## Zr3Ga2 (P4/mbm, tetragonal)
r2SCAN meta-GGA results
magnetization M: 0.00 μ_B/atom

## TiB2O5 (Amm2)
r²SCAN+rVV10 results
density ρ: 2.98 g/cm³
signed distance to the hull of all other phases (positive above): 174 meV per atom
cohesive energy (E_coh): 6.68 eV per atom

## RaPb2F6 (Immm, orthorhombic)
r²SCAN+rVV10 results
average volume per atom: 18.4 Å3/atom

## neodymium manganite (Pnma, orthorhombic)
r2SCAN meta-GGA results
remark: 4f moments left out
maximum local magnetic moment: 3.39 Bohr magnetons
magnetization: 0.79 T
magnitude of the spin polarization at the Fermi level: 100 %
lowest energy among non-FM spin configurations, referenced to FM: 12 meV per magnetic atom
experiment: ordered moment = 3.22 μB (for Mn, 1.5 K, neutron powder diffraction)

## elemental gallium (Fm-3m, cubic)
r²SCAN+rVV10 results
average volume per atom: 17.6 Å3/atom
experiment: Ga (Cmcm): volume = 18.68 Å³/atom (257 K, diffraction)

## MoAl5 (R-3c, rhombohedral)
r2SCAN meta-GGA results
average volume per atom: 15.2 Å3/atom
experiment: volume = 15.47 Å³/atom (diffraction)

## antiperovskite Nd3InN (Pm-3m)
r²SCAN+rVV10 results
ΔH_f: -1.07 eV per atom

## BeThB2O6 (Pca21)
r²SCAN, of the electrons alone, at long wavelengths results
index of refraction: 1.989
refractive index anisotropy (Δn): 0.037

## SbB5As4O20 (I-4, tetragonal)
an optimally tuned hybrid (PBE-based) results
tuned short-range exact-exchange admixture: 30.5 %
quadratic spread of the Wannier function used to tune the functional: 1.69 Å²

## ordered Ag2I0.5Cl2.5 (C2/m, monoclinic)
r2SCAN meta-GGA results
magnetization M: 0.00 μ_B/atom

## mercury thioindate (I-4, tetragonal)
HSE06 hybrid DFT results
calculated band gap: 2.12 eV
experiment: HgIn2S4 (spinel, Fd-3m): band gap = 2.0 eV

## Mg2GaNbO6 (R3, rhombohedral)
r²SCAN, at 0 K, by one route results
spontaneous polarization: 92.2 μC/cm²

## LiTaN2 (R-3m, rhombohedral)
r²SCAN+rVV10 results
average volume per atom: 10.3 Å3/atom

## Ag2YBiS4 (R-3m, rhombohedral)
HSE06 hybrid DFT results
calculated smallest direct gap: 2.04 eV

## orthorhombic calcium dibromide
r²SCAN+rVV10 results
average volume per atom: 32.1 Å3/atom
experiment: volume = 32.74 Å³/atom (diffraction)

## MgRh6Ir (Fm-3m, cubic)
r2SCAN meta-GGA results
density ρ: 12.46 g/cm³
signed distance to the hull of all other phases (positive above): -26 meV per atom
cohesive energy (E_coh): 5.36 eV per atom
Fermi-level density of states: 0.94 per eV per atom